First-principles data

| compound | symmetry | system | method | remark | average volume per atom [Å³/atom] | experiment |
|---|---|---|---|---|---|---|
| AlB2-type CrB₂ | - | - | r2SCAN | doubtful | 7.9 | volume = 7.82 Å³/atom (diffraction) |
| niccolite (NiAs) | - | +3% biaxial strain in the (10-10) plane | LDA | - | 13.8 | unstrained NiAs (P63/mmc): volume = 14.07 Å³/atom (diffraction) |
| Bi4 La2 O9 | #5 | - | r2SCAN | - | 16.8 | - |
| Al4 Ba1 O7 | #15 | +3.6% uniaxial strain along [001] | PBEsol | - | 14.0 | - |